Measurements on RbVBr3 (P63/mmc) find a volume of 29.85 Å³/atom (diffraction). When RbVBr3 in P63/mmc is calculated with DFT (PBEsol), the mean atomic volume is 29 Å³/atom.
We ran HSE06 hybrid DFT on PdPtSi<sub>2</sub> in P4mm, #99 (+1% uniaxial strain along [100]) and found that its mean atomic volume is 14 Å³/atom.